{"formula": "Cr3Ga", "sg": "Pm-3n", "xc": "DFT-PBEsol", "density of states within about 0.2 eV of the Fermi level [states/eV per atom]": 0.658}
{"formula": "GdLaRu4Si4", "sg": "Cmmm", "case": "+0.5% equibiaxial strain in (010)", "xc": "DFT-PBEsol", "computed band gap [eV]": 0.00}
{"formula": "Rb2Ti3CrO9", "sg": "C2/m", "xc": "PBE+U", "lattice constant a [Å]": 19.55, "lattice constant b [Å]": 3.818, "lattice constant c [Å]": 12.12, "β of the conventional cell [°]": 107.2}
{"formula": "AgO4I", "sg": "I-42m", "case": "+1.6% equibiaxial strain in (001)", "xc": "PBE+D3(BJ)", "lattice constant a [Å]": 5.303, "density [g/cm³]": 4.993, "strain normal to the (001) plane [%]": -1.984, "lab value": "unstrained AgO4I (I41/a): density 5.57 g/cm³"}
{"formula": "AlBP2", "sg": "P3m1", "case": "+2% equibiaxial strain in (0001)", "xc": "DFT-PBE", "hole mass (harmonic mean over directions) [m_e]": 0.420}
{"formula": "copper(I) vanadate (Cu3VO4)", "sg": "I-42m", "xc": "PET-MAD-S 1.6 (machine-learned potential)", "volume [Å³ per atom]": 11.5}
{"formula": "EuCa", "sg": "P4/mmm", "xc": "SevenNet-0 (machine-learned potential)", "remark": "not the ground state", "bulk modulus [GPa]": 16}
{"formula": "HfZrO4", "sg": "Pc", "case": "-0.5% uniaxial strain along [100]", "xc": "DFT-r2SCAN", "volume [Å³ per atom]": 11.6}
{"formula": "CsCu2I3", "sg": "Cmcm", "case": "+1.5% equibiaxial strain in (010)", "xc": "DFT-PBEsol", "volume [Å³ per atom]": 34.7, "lab value": "unstrained CsCu2I3 (Cmcm): volume 35.30 Å³/atom (diffraction)"}
{"formula": "Ge5SiN8", "sg": "Pm", "case": "-3.6% biaxial strain in the (001) plane", "xc": "DFT-PBEsol", "lattice constant a [Å]": 7.686, "lattice constant b [Å]": 2.944, "lattice constant c [Å]": 8.088, "density [g/cm³]": 5.181, "mean distance to the nearest neighbour [Å]": 1.783, "shortest distance from N to its first shell of neighbours [Å]": 1.735}
{"formula": "pyrite titanium dioxide", "xc": "PET-OMat-S (machine-learned potential)", "volume [Å³ per atom]": 9.8, "lab value": "TiO2 (P42/mnm): volume 10.39 Å³/atom (300 K, diffraction)"}
{"formula": "Hf3N2O3", "sg": "Cmcm", "case": "-0.75% [100] uniaxial strain", "xc": "DFT-r2SCAN", "volume [Å³ per atom]": 13.9}
{"formula": "L12 Pt3In", "sg": "Pm-3m", "xc": "MS2", "volume [Å³ per atom]": 15.8, "lab value": "volume 15.86 Å³/atom (diffraction)"}
{"formula": "cubic scandium nitride", "xc": "DFT-PBEsol", "density of states within about 0.2 eV of the Fermi level [states/eV per atom]": 0.029, "shear modulus (Hill average) [GPa]": 167.7, "Young's modulus (Hill average) [GPa]": 399.2, "elastic constant C11 [GPa]": 431.4, "elastic constant C12 [GPa]": 106.2, "elastic constant C44 [GPa]": 171.2}
{"formula": "Na2CuBr3", "sg": "P-3m1", "xc": "r2SCAN+D3(BJ)", "computed band gap [eV]": 2.01}
{"formula": "ZrPCl", "sg": "P3m1", "case": "+1.2% biaxial strain in the (0001) plane", "xc": "DFT-HSE06", "computed band gap [eV]": 2.50}
{"formula": "BaSr2Ti3O9", "sg": "P-3m1", "case": "+2% biaxial strain in the (11-20) plane", "xc": "rigid-ion Morse (force field)", "volume [Å³ per atom]": 12.7}
{"formula": "ScBN2", "sg": "P-6m2", "xc": "rev-vdW-DF2", "density [g/cm³]": 3.175, "mean distance to the nearest neighbour [Å]": 1.857, "lattice constant a [Å]": 3.216, "lattice constant c [Å]": 4.891, "mean distance from the Sc site to its 3 nearest neighbours [Å]": 1.857}
{"formula": "LiAu", "sg": "Pm-3m", "case": "on the lattice of LiHg", "xc": "DFT-PBEsol", "density of states within about 0.2 eV of the Fermi level [states/eV per atom]": 0.221}
{"formula": "PbNbCSn", "sg": "P3m1", "case": "3 GPa", "xc": "DFT-PBE", "volume [Å³ per atom]": 20.8}
{"formula": "SnReS4", "sg": "P3m1", "xc": "rev-vdW-DF2", "lattice constant a [Å]": 3.526, "lattice constant c [Å]": 11.45, "density [g/cm³]": 5.836, "mean distance to the nearest neighbour [Å]": 2.491, "shortest distance from Re to its first shell of neighbours [Å]": 2.430, "longest distance from Re to its first shell of neighbours [Å]": 2.433}
{"formula": "BiVAl2O6", "sg": "R3", "xc": "DFT-PBE", "density of states within about 0.2 eV of the Fermi level [states/eV per atom]": 0.538, "spin polarisation near the Fermi level [%]": 100, "largest spin moment on one atom [μB]": 1.522}
{"formula": "TiGeO4", "sg": "Cmmm", "xc": "PBEsol+U", "bulk modulus [GPa]": 229}
{"formula": "Ba2SrTeO6", "sg": "R-3", "xc": "DFT-r2SCAN", "hole mass (harmonic mean over directions) [m_e]": 3.672}